First-principles data

Experimentally, WS2 (R3m) has an ionisation energy of 5.74 eV (film, 1 layer). When a sheet of 3R-WS2 (R3m) (3 layers) is calculated with HSE06@PBE (remark: doubtful), the E_vac − E_VBM is 5.20 eV.
We ran r²SCAN on Zr substituting for Th in ThBiSe (P4/nmm) (1 in 8) and found that its cell parameter a is 4.390 angstrom, its length of lattice vector c is 8.801 angstrom and its relative change in mean atomic volume is -0.187 %.
When a neutral selenium vacancy defect (next to 3 Mo) in NbMoS2Se2 (P3m1) (24 atoms per supercell, pure elements as reference) is calculated with PET-MAD-S 1.6 (machine-learned potential) (remark: doubtful: it includes the strain energy of another functional's geometry), the ΔEf is 2.85 eV.
We ran r2SCAN+rVV10 on a sheet of SnHfO3 (R-3) (2 layers) and found that its EA is 2.53 eV.
When TiNbMo2 (Imm2) is calculated with PBE, the S-wave velocity of the polycrystalline material is 2.805 km/s and the Debye temperature from elastic constants is 369.1 K.
When PtPdTe4 (C2/m) is calculated with PET-MAD-S 1.6 (machine-learned potential), the polycrystalline shear modulus in the Voigt-Reuss-Hill approximation is 22.75 GPa and the E_Hill is 57.06 GPa.
We ran PBEsol on the (010) surface plane of Cu2NiSn (P21/m) (film 6.4 angstroms in thickness) and found that its average nearest-neighbor distance is 2.551 angstrom, its z_max − z_min of the slab's atomic positions is 4.708 angstrom and its minimum interatomic distance is 2.518 angstrom.
When Sc2InN3 (C2/m) is calculated with PBE, the average distance from In to its 6 nearest neighbors is 2.344 angstrom.
In experiments on Zr0.5Ti0.5O2 (orthorhombic, Pbcn), the density is 5.15 g/cm³ (theoretical density from unit cell). When ordered Zr0.5Ti0.5O2 (I-4m2) is calculated with PBE, the ρ_calc is 4.289 g/cm³, the average nearest-neighbor distance is 1.997 angstrom, the average distance from Ti to its 6 nearest neighbors is 1.991 angstrom and the average distance from Zr to its 6 nearest neighbors is 2.090 angstrom.
When a neutral N vacancy (site 3 of 3) in Hf3Zr2N5 (C2/m) (30-atom cell) is calculated with PBEsol, the N(E) within ~0.4 eV of EF is 0.327 states/eV per atom.
When the (100) surface plane of ZrOSe (P4/nmm) (film 9.1 angstroms in thickness) is calculated with PBE, the E_vac − E_VBM is 5.20 eV.
When La2LuScO6 (P3m1) is calculated with SevenNet-0 (machine-learned potential), the highest Γ-point phonon frequency of the simulation cell is 641.8 cm⁻¹.
When ordered AgI0.5Br0.5 (P4/mmm) is calculated with GFN1-xTB (tight binding), the average volume per atom is 27.1 Å³/atom.
When the (100) surface of HfZrTi2N4 (I4/mmm) (6.6 Å film) is calculated with SevenNet-l3i5 (machine-learned potential), the surface formation energy is 1.45 J m⁻².
When a neutral Cu interstitial in Ge (P43212) (24-atom cell) is calculated with PBE, the maximum displacement of a host atom from its unrelaxed position is 0.357 angstrom.
As measured, LaFe2P2 (I4/mmm) has a = 3.838, c = 11.006 Å (295 K). We ran PBEsol on LaFe2P2 (I4/mmm) and found that its cell parameter a is 3.785 angstrom, its length of lattice vector c is 10.67 angstrom, its ρ_calc is 6.791 g/cm³, its average nearest-neighbor distance is 2.367 angstrom and its minimum interatomic distance is 2.181 angstrom.